1. BaBe(PO4)F (Cc): r²SCAN's harmonic phonons zero-point renormalization of the band gap at fixed lattice parameters (r2SCAN phonons) -915 meV, electron–phonon band gap shift at 300 K from r2SCAN phonons, excluding thermal expansion -1242 meV
2. HgSbP (P3m1): r²SCAN+rVV10 calculated energy band gap 0.00 eV
3. ZnInAlS$_4$ (I-4): HSE06 calculated energy band gap 3.33 eV
4. Rh3Cu2Sb (P-3m1): r2SCAN (remark: −1.94 eV on another face) sulfur adsorption energy calculated with the r²SCAN functional -2.26 eV
5. Ca$_4$SiP$_4$ (P-43n): r2SCAN average volume per atom 23.2 Å³ per atom
6. Y$_3$Ag$_3$Ga$_8$ (Immm): r2SCAN average volume per atom 18.8 Å³ per atom
7. InSnF$_3$ (Cm): HSE06 calculated energy band gap 2.47 eV
8. Zr$_2$Ge (I4/mcm), (103) surface plane: LDA E$_{vac}$ − E$_F$ 3.86 eV
9. CuSbSe (Pnma): r²SCAN, harmonic lowest Γ-point optical phonon frequency (r2SCAN, negative if imaginary) 30 cm⁻¹, maximum Γ-point phonon frequency ω$_{max}$ (r²SCAN, no non-analytic term correction) 215 cm⁻¹, lowest r2SCAN phonon frequency at zone-boundary points q = G/2 (negative if imaginary) 19 cm⁻¹, frequency of the most unstable phonon mode from r2SCAN (negative, or 0 if all modes are stable) 0 cm⁻¹, highest frequency in the r²SCAN phonon dispersion 215 cm⁻¹, avg. phonon freq. (DFT, r2SCAN) 130 cm⁻¹
10. AgPtPS$_2$ (Cmc2$_1$): r²SCAN+rVV10 average volume per atom 18.2 Å³ per atom
11. CuTi$_6$N$_4$ (Cmcm): r2SCAN incompressibility 227 GPa
12. cubic boron arsenide (F-43m), start: r²SCAN: GW (G0W0 from r²SCAN) calculated energy band gap 2.06 eV; vs observed: band gap = 1.82 eV (zincblende)
13. HgBeTe₂ (I4̄2d): HSE06 formation energy per atom -0.37 eV atom⁻¹
14. layered lithium chromium oxide: r²SCAN+U average volume per atom 8.7 Å³ per atom; vs observed: volume = 8.76 Å³/atom (diffraction)
15. W3Mn3B4 (Amm2): r2SCAN density 12.29 g/cc, decomposition energy (negative if stable) 13 meV atom⁻¹, cohesion energy 6.24 eV atom⁻¹, total density of states (TDOS) at E$_F$ 0.29 per eV per atom
16. SrPbO$_3$ (strontium plumbate) (Imma): r²SCAN+rVV10 density 7.76 g/cc, decomposition energy (negative if stable) 20 meV atom⁻¹, cohesion energy 4.70 eV atom⁻¹; vs observed: SrPbO3 (orthorhombic distorted perovskite, Pnma): density = 7.79 g/cm³